{"formula": "trigonal FeNiSbBr", "sg": "P3m1, no. 156", "case": "constrained to the FeNiAsBr lattice", "xc": "DFT-LDA", "computed band-gap energy [eV]": 0.0}
{"formula": "rock-salt lanthanum monosulphide", "sg": "Fm-3m, no. 225", "xc": "optB88-vdW", "E_form [eV per atom]": -2.4, "measured": "formation enthalpy = -456 kJ/mol (298 K)"}
{"formula": "Sr2TiZrO6", "sg": "P4/mmm", "xc": "DFT-LDA", "computed lowest direct band-gap energy E_dir [eV]": 2.365}
{"formula": "Al2O3", "sg": "R-3", "case": "+1.6% biaxial strain in the (0001) plane, other dimensions held", "xc": "GGA-PBEsol", "mean distance to the closest neighbouring atom [Å]": 1.883, "shortest bond length from O to its first coordination sphere [Å]": 1.867, "maximum distance from O to its first-shell neighbors [Å]": 2.030}
{"formula": "Co", "sg": "Fm-3m", "xc": "GGA-PBE", "net magnetic moment μ [μ_B/atom]": 1.7, "measured": "saturation moment per atom = 1.7 μB (close-packed cubic)"}
{"formula": "sarcopside-type Ni3P2O8", "case": "pressurized to 9 GPa", "xc": "HSE", "computed band-gap energy [eV]": 4.9, "measured": "Ni3P2O8 (P21/c) at ambient pressure: band gap = 4.74 eV (powder, diffuse reflectance)"}
{"formula": "monoclinic MgHg3Te4", "sg": "Pm, no. 6", "xc": "SevenNet-0+D3(BJ) (machine-learned potential)", "V/N [Å³/atom]": 35}
{"formula": "orthorhombic RuFe", "sg": "Cmmm, no. 65", "xc": "GGA-PBEsol", "N(E) within ~0.2 eV of E_F [states/eV per atom]": 1.279, "average electron speed at the Fermi level [10⁵ m/s]": 3.576, "spin polarisation in the vicinity of the Fermi level [%]": 6.72, "maximum local spin moment [μ_B]": 2.747}